Computed values

With DFT-PBEsol, we obtain for tetragonal Y2AuZn3 (P4mm) an atomic volume of 19 A^3/atom.
With DFT-HSE06, we obtain for GaAl4As5 (I-4m2) (-1% uniaxial strain along [110]) an atomic volume of 23 A^3/atom.
Calculations on LaPt2SbAs (P4/nmm) with DFT-r2SCAN yield an atomic volume of 21 A^3/atom.
With DFT-PBEsol, we obtain for tetragonal V4Mn4Co (I4/mmm) an atomic volume of 11 A^3/atom.
With DFT-PBEsol, we obtain for orthorhombic BeCd2SeTe2 (Imm2) an atomic volume of 28 A^3/atom.
With rev-vdW-DF2, we obtain for FeGeO2 (Cm) an atomic volume of 12 A^3/atom.
Calculations on MoPt5Cu4 (P4/mmm) (-1% biaxial strain in the (001) plane) with DFT-PBEsol yield an atomic volume of 14 A^3/atom.
With DFT-PBEsol, we obtain for hexagonal LaSeF (P6_3/mmc) (-1% biaxial strain parallel to (0001)) an atomic volume of 20 A^3/atom.
Calculations on cubic Nb2MoIr (Fm-3m) with DFT-PBEsol yield an atomic volume of 16 A^3/atom.
With DFT-PBEsol, we obtain for rhombohedral InGa3BAs5 (R3m) (external pressure of 2 GPa) an atomic volume of 21 A^3/atom.
Calculations on In5GaN2As4 (Cm) (-1% biaxial strain in the (010) plane) with GAM yield an atomic volume of 25 A^3/atom.
With DFT-PBEsol, we obtain for trigonal Pb4GeSi7 (P3m1) an atomic volume of 25 A^3/atom.
Calculations on tetragonal Mg2SeS (P-4m2) (ε_[100] = -3%, uniaxial) with DFT-r2SCAN yield an atomic volume of 24 A^3/atom.
With DFT-HSE06, we obtain for cubic TiCuPtAl (F-43m) an atomic volume of 14 A^3/atom.
Calculations on orthorhombic La2NiO4 (Cmce) (external pressure of 10 GPa) with MACE-MPA-0 (machine-learned potential) yield an atomic volume of 13 A^3/atom. Experimentally, La2NiO4 (Cmce) at ambient pressure has a volume of 13.47 Å³/atom (diffraction).
With DFT-r2SCAN, we obtain for triclinic PdInF6 (P-1) an atomic volume of 14 A^3/atom.
With DFT-r2SCAN, we obtain for rhombohedral Hf2Al2NbN5 (R-3m) an atomic volume of 10 A^3/atom.
Calculations on monoclinic Ca2Lu3ScO8 (Cm) with DFT-PBEsol yield an atomic volume of 13 A^3/atom.
With DFT (LDA), we obtain for tetragonal NbF4 (I4/mmm) (+2% biaxial strain parallel to (001)) an atomic volume of 12 A^3/atom.
Calculations on triclinic C9H9NO2 (P-1) (+2.4% biaxial strain parallel to (001)) with HSE06+D3 yield an atomic volume of 9 A^3/atom. Experiment gives unstrained C9H9NO2 (P-1) a volume of 9.22 Å³/atom (150 K, diffraction).
With DFT (LDA), we obtain for chalcopyrite ZnSnAs2 (I-42d) (+1.5% biaxial strain parallel to (001)) an atomic volume of 25 A^3/atom. Experimentally, unstrained ZnSnAs2 (I-42d) has a volume of 25.04 Å³/atom (diffraction).
With DFT-PBEsol, we obtain for rhombohedral BeZn3TeS3 (R3m) (Cm configuration, 50% heteroatomic pairs) an atomic volume of 20 A^3/atom.
With DFT-r2SCAN, we obtain for trigonal LiHf2Cl6 (P-31m) (external pressure of 0.5 GPa) an atomic volume of 21 A^3/atom.
With r2SCAN-L, we obtain for cubic CoRu2Sb (Fm-3m) an atomic volume of 15 A^3/atom.